Within MACE-MPA-0 (machine-learned potential), TaB (space group Cmcm) ([100], [010] shear strain component = +1.5%) (remark: without LO-TO splitting) is found to have a highest phonon wavenumber at q = 0 (without LO–TO splitting) of 575 cm⁻¹. Pb4SnS4Se (space group R-3m) (+2% equibiaxial strain in (0001), other strain components zero) was studied in GAM, where its calculated VBM–CBM gap equals 0.69 eV. damiaoite (PtIn2) was studied in PBEsol, where its frequency of the highest optical mode at Γ in the computed cell equals 166.6 cm⁻¹. Within PBEsol, BaCaBeSb2 (space group Cmc2_1) ((100)-plane biaxial strain: -0.8%) is found to have a V/N of 28.6 Å3/atom. Within r2SCAN, ZrIr2Li (space group P4/mmm) (at the lattice parameters of ZrIr2Zn) is found to have a room-temperature resistivity of 22.9 micro-ohm cm. BeSe (space group P4/nmm) was studied in LDA, where its V/N equals 17.5 Å3/atom. Within HISS, MnCr2Se4 (space group P-1) (-3% equibiaxial strain in (001), other strain components zero) (remark: doubtful) is found to have a net magnetic moment μ of 0.00 μB per atom. Within r2SCAN+D3(BJ)-ATM, ordered Sn0.75Ge0.25O2 (space group P-4m2) ((110)-plane biaxial strain: -1%) is found to have a min. optical phonon freq. at Γ (imag. as negative) of 50.90 cm⁻¹, a relative permittivity εr (electronic contribution, averaged over directions) of 3.758 and an orientationally averaged refractive index in the long-wavelength limit of 1.939. Within PET-MAD-S 1.6 (machine-learned potential), zinc-blende BeS (space group F-43m) ((110)-plane biaxial strain: +2%) is found to have a V/N of 14.9 Å3/atom. Within PBEsol, ordered Ba0.5Sr0.5Al2 (space group F-43m) is found to have a room-temperature resistivity of 26.6 micro-ohm cm. Within PET-OMat-S (machine-learned potential), MgZn2Al3 (space group Cmmm) is found to have a polycrystalline shear modulus in the Voigt-Reuss-Hill approximation of 19.65 GPa, an E_VRH of 53.09 GPa, a Poisson's ratio (Hill) of 0.351, an isotropic aggregate VP of 4.717 km s⁻¹, a transverse sound velocity vt of the polycrystalline aggregate of 2.259 km s⁻¹ and a Debye temperature from elastic constants of 294.3 K. Within r2SCAN+D3(BJ), C2BiO3 (space group C2/m) is found to have a directionally averaged hole effective mass (harmonic mean) of 0.679 m₀. Within PBEsol, CaInAlCl2F4 (space group C2) is found to have a V/N of 20.2 Å3/atom. La2Ag (space group I4/mmm) was studied in PBEsol, where its ΔEf equals -0.14 eV atom⁻¹. Within HSE06, CaPtP (space group P-6m2) is found to have a calculated VBM–CBM gap of 0.00 eV. In experiments on Mn2P (P-62m), the band gap is 0 eV (a metal, no gap). Mn2P (space group I4/mcm) was studied in HSE06, where its calculated VBM–CBM gap equals 0.00 eV. CdPbAs2 (space group P-4m2) was studied in LDA, where its ΔEf equals 0.07 eV atom⁻¹. K2BiOF5 (space group I4mm) was studied in LDA (remark: doubtful), where its directionally averaged hole effective mass (harmonic mean) equals 3.357 m₀. BiSO (space group I4/mmm) was studied in optB88-vdW, where its directionally averaged hole effective mass (harmonic mean) equals 0.276 m₀. Within PBEsol, GaAlBiSb (space group Cc) (remark: without LO-TO splitting) is found to have a highest phonon wavenumber at q = 0 (without LO–TO splitting) of 303 cm⁻¹. Within OFR2, MoPd2Au2 (space group P-3m1) is found to have a density of electronic states g(E) within roughly 0.2 eV on either side of the Fermi level of 0.789 states/eV per atom. Within LDA, LiTaO2 (space group P63/mmc) is found to have an elastic stiffness coefficient c13 of 54.38 GPa, an elastic stiffness coefficient c33 of 270.6 GPa, an elastic stiffness coefficient c44 of 70.51 GPa, a Poisson's ratio (Hill) of 0.228, an isotropic aggregate VP of 5.898 km s⁻¹ and a transverse sound velocity vt of the polycrystalline aggregate of 3.501 km s⁻¹. Cd2Zn2S3Te (space group Amm2) (at 4 gigapascals) was studied in HSE06, where its calculated minimum direct band gap equals 1.186 eV. When Ba2BiNbO6 (double perovskite, R-3) is measured, the smallest direct gap is 3.24 eV (film, UV-vis transmission and reflection). Within TASK, Ba2BiNbO6 (space group C2/m) (ε = +1.6% along [001], all other strain components zero) is found to have a calculated minimum direct band gap of 2.813 eV.